{"formula": "orthorhombic Ba1 Cu2 Ga5", "sg": "Immm", "xc": "HSE", "density of states N(E) averaged over approximately EF ± 0.2 eV [states/eV per atom]": 0.280}
{"formula": "Li2TiN2", "sg": "P-3m1", "case": "(11-20) surface, 4.6 Å film", "xc": "rev-vdW-DF2", "computed direct band gap [eV]": 0.862}
{"formula": "rhombohedral Cl12 K1 Na1 Tc2", "sg": "R-3m", "xc": "SOGGA", "density of states N(E) averaged over approximately EF ± 0.4 eV [states/eV per atom]": 0.860}
{"formula": "D019 trititanium aluminide", "case": "substitutional Na impurity at the Ti site (NaTi), substituted fraction x = 1/18", "xc": "DFT-LDA", "remark": "doubtful", "net magnetic moment of the simulation cell (spin only) [μ_B]": 0.290, "largest local spin magnetic moment μ_spin [μ_B]": 0.068}
{"formula": "D022 vanadium trialuminide", "case": "substitutional Sr impurity at the vanadium site (Sr_V), substituted fraction x = 1/9", "xc": "r²SCAN", "ΔE_sub [eV]": 4.2}
{"formula": "trigonal N2 Nb1 Ta1", "sg": "P-3m1", "case": "neutral N vacancy defect (VN), supercell size: 36 atoms", "xc": "r²SCAN", "average outward movement of the atoms coordinating the defect site [angstrom]": 0.042, "largest atomic shift in the host crystal [angstrom]": 0.049}
{"formula": "tetragonal As1 F2 O1 Sb1 Sr2 Ti2", "sg": "I4mm", "case": "substitutional Cl impurity at the O site (ClO), substituted fraction x = 1/4", "xc": "r2SCAN-L", "remark": "doubtful: it includes the strain energy of another functional's geometry", "ΔE_sub [eV]": 4.3}
{"formula": "tetragonal Ge2 Ti1 V2", "sg": "P4/mbm", "xc": "GGA-PBEsol", "E_f [eV per atom]": -0.5}
{"formula": "monoclinic Ge1 Sn2 Te4", "sg": "C2/m", "xc": "HSE", "E_f [eV per atom]": -0.1}
{"formula": "monoclinic Ga3 In1 Sb4 Se4 Te8", "sg": "Pm", "xc": "r2SCAN+D3(BJ)", "remark": "doubtful: the cell and its end members may not have kept one structure", "ΔE_mix vs. R3m InSbSeTe₂ and R3m GaSbSeTe₂ [meV atom⁻¹]": 30.37}
{"formula": "Zr3FeAl3Si2", "sg": "P-62m", "case": "(10-10) surface, 11.4 Å film", "xc": "PBEsol+DMFT", "max. long-lived d moment (PM state) [μ_B]": 0.141, "instantaneous d-shell moment (maximum over sites) [μ_B]": 1.702, "mass enhancement m*/m": 1.073}
{"formula": "monoclinic Pb2 Se1 Te1", "sg": "P2/m", "xc": "HSE12", "computed direct band gap [eV]": 0.990, "expt.": "PbSe0.5Te0.5 (alloy, Fm-3m): band gap = 0.3 eV (300 K, optical gap)"}
{"formula": "monoclinic Nb2 Te3", "sg": "P2₁/m", "case": "neutral Nb vacancy defect (VNb) (8-fold site), supercell of 30 atoms, under tellurium-rich conditions", "xc": "PET-MAD-S 1.6 (machine-learned potential)", "energy of formation [eV]": -0.5}
{"formula": "hexagonal Au1 Bi1 In1", "sg": "P6₃mc", "case": "(10-10)-oriented surface, 7.8-Å-thick slab", "xc": "r2SCAN+SOC", "WF [eV]": 4.1}
{"formula": "SrRh2SiAs", "sg": "I4mm", "case": "(100) surface, 4.1 Å film", "xc": "r2SCAN+D3(BJ)", "WF [eV]": 3.9}
{"formula": "cubic Cr4 Hf1 Nb1", "sg": "F-43m", "case": "substitutional Co impurity at the Cr site (CoCr), substituted fraction x = 1/16", "xc": "optB86b-vdW", "remark": "doubtful: it includes the strain energy of another functional's geometry", "ΔE_sub [eV]": 0.0}